| crystal | space group | system | functional | remark | result | experiment |
|---|---|---|---|---|---|---|
| hcp tantalum | P6_3/mmc, #194 | - | HSE06 hybrid DFT | - | mean density of states in a window of roughly ±0.2 eV centred on EF 1.030 states/eV per atom | - |
| PbSnS2 | Amm2, #38 | ε_biax = +1% in the (001) plane | r²SCAN+rVV10 | - | average volume per atom 25 Å3/atom | - |
| Sr2PdAg | P4/mmm, #123 | - | DFT (PBEsol) | - | ΔEf -0.4 eV per atom | - |
| Y4Sb3Se | Pmm2 | - | PET-OMat-S (machine-learned potential) | - | average volume per atom 29 Å3/atom | - |
| Ag2AuSn4 | R-3m, #166 | under 2.5 GPa pressure | WC | - | calculated electronic band gap 0.0 eV | - |
| Ba2SrWO6 | C2/m, #12 | ε_biax = +2.25% in the (010) plane | HSE06 hybrid DFT | - | lattice parameter along the a axis 10.66 angstrom; lattice constant b 5.923 angstrom; c-axis lattice parameter 6.268 angstrom; mass per unit volume 6.566 g/cc; average nearest-neighbor distance ⟨dNN⟩ 2.143 angstrom; minimum first-shell distance around O 1.928 angstrom | - |
| Sc2FeAlC | P4/mmm, #123 | under 6 GPa pressure | r²SCAN+rVV10 | - | average volume per atom 14 Å3/atom | - |
| Pd2Cu13 | P-1 | - | MEAM (force field) | - | Voigt–Reuss–Hill shear modulus 50.40 GPa; Young's modulus E in the Hill approximation 136.0 GPa; Poisson's ratio (Voigt–Reuss–Hill average) 0.349; longitudinal acoustic velocity (polycrystalline average) 4.752 km/s; transverse elastic wave velocity in the polycrystal 2.287 km/s; Debye temperature derived from elastic moduli 334.9 K | - |
| NbMnNi2 | I4/mmm | - | OFR2 | - | net spin moment 0.6 μB per atom | - |
| C18H4F4N4Te4 | P-1 | - | DFT-LDA | doubtful: it relaxed to a cell whose proportions differ from the given one's by over 8% | electron band mass 1.49 mₑ | - |
| Ir4SiGe | Pmn2_1, #31 | - | r2SCAN meta-GGA | - | lattice parameter along the a axis 4.023 angstrom; lattice constant b 5.344 angstrom; c-axis lattice parameter 7.732 angstrom; mass per unit volume 17.37 g/cc; average nearest-neighbor distance ⟨dNN⟩ 2.453 angstrom; minimum first-shell distance around Si 2.402 angstrom | - |
| CsGeTaS5 | P-1, #2 | ε_biax = +1.2% in the (001) plane | r2SCAN meta-GGA | - | lattice parameter along the a axis 7.171 angstrom; lattice constant b 7.564 angstrom; c-axis lattice parameter 9.347 angstrom; mass per unit volume 4.067 g/cc; average nearest-neighbor distance ⟨dNN⟩ 2.417 angstrom; minimum first-shell distance around Ta 2.303 angstrom | CsGeTaS5 (P-1): a = 7.012, b = 7.202, c = 9.267 Å (cell quoted from ICSD entry 417875, on the paper's own axes); unstrained CsGeTaS5 (triclinic, P-1): density = 4.363 g/cm³ (calculated from X-ray cell) |